Computed values

Measurements on unstrained AlN (wurtzite, P63mc) find a band gap of 6.2 eV (298 K). w-AlN (+0.75% biaxial strain in the (0001) plane) was studied in HSE03, where its computed band gap equals 5.13 eV. Al4Ni3Pt (R3) (+0.5% uniaxial strain along [0001]) was studied in PBEsol, where its density of states within about 0.2 eV of the Fermi level equals 0.258 states/eV per atom, its energy relative to the unstrained cell equals 0.188 meV/atom and its uniaxial stress, positive in tension equals 0.974 GPa. Within PBE, CdHgSe2 (P-4m2) (+1% biaxial strain in the (001) plane, other dimensions held) is found to have a mean distance to the nearest neighbour of 2.711 Å, a shortest distance from Se to its first shell of neighbours of 2.704 Å and a longest distance from Se to its first shell of neighbours of 2.729 Å. Within r2SCAN, VTa2C3 (I4/mmm) (-0.75% biaxial strain in the (001) plane) is found to have a volume of 10.5 Å³ per atom. Ni3Cu3Mn2 (P4mm) was studied in PBEsol, where its density of states within about 0.2 eV of the Fermi level equals 0.341 states/eV per atom, its spin polarisation near the Fermi level equals 25.46 % and its largest spin moment on one atom equals 3.347 μB. Within PBE, Zn3SnO4 (P3m1) is found to have a volume of 13.7 Å³ per atom. Within PBEsol, NbVO4 (Cm) is found to have an energy of formation of -2.53 eV per atom. Within RPBE, Zr3HfO8 (P-4m2) is found to have a computed smallest direct gap of 4.160 eV. Within AM05, Pt2ThGe2 (P4/nmm) is found to have a density of states within about 0.2 eV of the Fermi level of 0.397 states/eV per atom. Pd6ZrGe3Si3 (P-6m2) was studied in PBEsol, where its energy of formation equals -0.46 eV per atom. Within PBE+D3, Zn2SSe (P3m1) (-3% biaxial strain in the (0001) plane) is found to have a mean electron mass of 0.14 electron masses. Within PBEsol, Al3CuCo2W2 (Pmmm) is found to have a volume of 13.1 Å³ per atom. Within PBE, Ta3ZrSi4C8 (I-4m2) is found to have a density of states within about 0.4 eV of the Fermi level of 0.418 states/eV per atom. Al2CuAg (P2/m) (-1.2% biaxial strain in the (001) plane) was studied in PET-OMAD-S (machine-learned potential), where its lowest optical phonon at the zone centre (negative if imaginary) equals 93.54 cm⁻¹. Within PBEsol+D3(BJ), Bi3Ga2In (I-4m2) (+3% biaxial strain in the (001) plane, other dimensions held) is found to have a density of states within about 0.2 eV of the Fermi level of 0.162 states/eV per atom. As measured, HfO2 (Fm-3m) has a volume of 11.15 Å³/atom (diffraction). Within r2SCAN+D3(BJ), cubic HfO2 (Fm-3m) is found to have a volume of 10.7 Å³ per atom.